Benchmark for C9H10ClNO3 (Cc)

Volume
- calculated, r2SCAN+rVV10: 9.23 Å³/atom
- measured: 9.85 Å³/atom (293 K, diffraction)